Formula & Space group & System & measured & Theory & Remark & Result \\
\hline
B1 LiCl & - & +2% (110) biaxial strain & - & PET-OMAD-S (machine-learned potential) & - & wavenumber of the lowest-lying optical phonon at the Brillouin zone centre (negative if imaginary) 159.1 cm-1 \\
Fe13Co3 & P4/mmm & +1.5% biaxial strain in the (001) plane & - & SevenNet-0 (machine-learned potential) & - & total energy per atom referenced to zero strain 1.907 meV atom⁻¹; ⟨σ$_∥$⟩ (tension positive) 1.954 GPa \\
TaSiC$_2$ & P3m1, No. 156 & - & - & PBEsol & - & Debye temperature from elastic wave velocities 512.8 K \\
ordered SnS$_{0.5}$Te$_{0.25}$Se$_{0.25}$ & Pm, No. 6 & - & - & LDA & doubtful: it includes the strain energy of another functional's geometry & ΔH$_f$ -0.37 eV atom⁻¹ \\
LiCaN & Pnma, No. 62 & +1% (001) biaxial strain & - & HSE06@PBE & - & calculated E$_g$ (direct) 2.519 eV \\
InAlGaP$_3$ & Cm, No. 8 & - & - & PET-MAD-S 1.6 (machine-learned potential) & without LO-TO splitting & top zone-centre optical mode 434 cm-1 \\
MnNbPSb & P3m1, No. 156 & pressure: 2 GPa & - & AM05 & - & total magnetic moment per atom 0.46 μB per atom \\
ordered GaTe$_{0.5}$Se$_{0.5}$ & P3m1, No. 156 & - & GaTe0.5Se0.5 (alloy, monoclinic, C2/m): band gap 1.8 eV (nanostructure, photoluminescence) & GW (G0W0 from PBE) & - & calculated energy band gap 0.95 eV \\
ordered W$_{0.5}$Mo$_{0.5}$S$_{0.75}$Te$_{1.25}$ & Pm, No. 6 & - & - & r2SCAN+D3(BJ) & - & lattice parameter a 5.835 Å; unit-cell edge length b 3.389 Å; c 13.98 Å; crystallographic density D$_x$ 7.779 g cm⁻³; mean distance to the closest neighbouring atom 2.533 Å; conventional-cell β 92.05 ° \\
Mn$_3$O$_4$F$_2$ & Pnnm, No. 58 & - & - & PBE+U & - & volume 11.1 Å³ per atom \\
monoclinic GeO7Si2Zn & #5 & - & - & PBEsol & - & calculated energy band gap 3.59 eV \\
β-tridymite SiO2 & P63/mmc & -2.4% uniaxial strain along [11-20] & - & PET-OMAD-S (machine-learned potential) & - & total energy per atom referenced to zero strain 4.447 meV atom⁻¹; stress along the uniaxial loading direction (positive for tension) -3.463 GPa \\
Be & P6$_3$/mmc, No. 194 & - & bulk modulus 115 GPa (polycrystal, grade I-701-H) & PBEsol & - & bulk modulus K 124 GPa \\
CoNiCu & P3m1, No. 156 & - & - & EAM (force field) & - & volume 11.3 Å³ per atom \\
ferroelectric LiTaO$_3$ & R3c, No. 161 & - & - & PBEsol & - & wavenumber of the lowest-lying optical phonon at the Brillouin zone centre (negative if imaginary) 140.4 cm-1 \\
fluorite-type SrCl$_2$ & - & -2% (001) biaxial strain & unstrained SrCl2 (Fm-3m): refractive index 1.65 (at 589 nm); unstrained SrCl2 (fluorite, Fm-3m): electronic permittivity 2.72 (low temperature) & r2SCAN+D3(BJ)-ATM & - & wavenumber of the lowest-lying optical phonon at the Brillouin zone centre (negative if imaginary) 154.4 cm-1; average high-frequency dielectric constant 2.829; zero-frequency electronic refractive index (directional average) 1.682; birefringence (n$_e$ − n$_o$) 0.006 \\
CdO & P4$_2$/mnm, No. 136 & - & CdO (Fm-3m): volume 12.95 Å³/atom (diffraction) & PBE+D3(BJ) & - & volume 17.4 Å³ per atom \\
NiSi & Pmmn, No. 59 & uniaxial strain ∥ [001]: -4.5%, transverse dimensions constant & NiSi (Pnma): highest zone-centre phonon 398 cm⁻¹ (film, Raman scattering at room temperature) & r2SCAN & without LO-TO splitting & top zone-centre optical mode 511 cm-1 \\
rutile-type CaBr$_2$ & P4$_2$/mnm, No. 136 & pressure: 1 GPa & - & HSE06@PBE & - & calculated energy band gap 5.81 eV \\
2H-SiC & P6$_3$mc, No. 186 & -1.5% (0001) biaxial strain & - & PBEsol & - & total energy per atom referenced to zero strain 9.312 meV atom⁻¹; ⟨σ$_∥$⟩ (tension positive) -9.609 GPa \\
MgZn$_2$S$_3$ & P3m1, No. 156 & - & - & PBEsol & - & lattice parameter a 3.850 Å; c 18.98 Å; crystallographic density D$_x$ 3.426 g cm⁻³; mean distance to the closest neighbouring atom 2.344 Å \\
RuRhAl$_2$ & P4/mmm, No. 123 & - & - & PBE & - & ΔH$_f$ -0.90 eV atom⁻¹ \\
gamma-P$_3$N$_5$ & - & +1.2% (001) biaxial strain & P3N5 (amorphous): optical gap 5.1 eV (film, approximate value) & PBE0@PBE & - & calculated energy band gap 4.84 eV \\
MgSn3O4 & P4mm & at 4 GPa & - & PBE+D3(BJ) & - & volume 15.5 Å³ per atom \\
GeBi2Te4 & - & sheet, +1% uniaxial strain in its plane, at right angles to a shortest lattice vector & - & HSE06@PBE & - & calculated energy band gap 0.68 eV \\
NaZnP & P4/nmm, No. 129 & -3% [001] uniaxial strain & - & PET-OMAD-S (machine-learned potential) & - & volume 18.1 Å³ per atom \\
Fe$_5$Ni$_2$ & C2/m, No. 12 & - & - & EAM (force field) & without LO-TO splitting & top zone-centre optical mode 379 cm-1 \\
TiWN$_2$ & P4/mmm, No. 123 & - & - & MACE-MPA-0 (machine-learned potential) & - & volume 9.8 Å³ per atom \\
Sn$_3$Si$_4$C$_5$Ge$_2$ & Cm, No. 8 & - & - & rev-vdW-DF2 & doubtful: it includes the strain energy of another functional's geometry & ΔH$_f$ 0.38 eV atom⁻¹ \\
CdZnO2 & P3m1 & +0.5% biaxial strain in the (0001) plane & - & HSEsol & doubtful: it includes the strain energy of another functional's geometry & total energy per atom referenced to zero strain 3.067 meV atom⁻¹ \\
FeBiSbTe4 & - & sheet & - & PBE & doubtful & near-E$_F$ spin polarization -70.55 % \\
PrBiSe$_2$Cl$_2$ & P4mm, No. 99 & - & - & r2SCAN & - & max. atomic spin moment m$_s$ 1.867 μ_B \\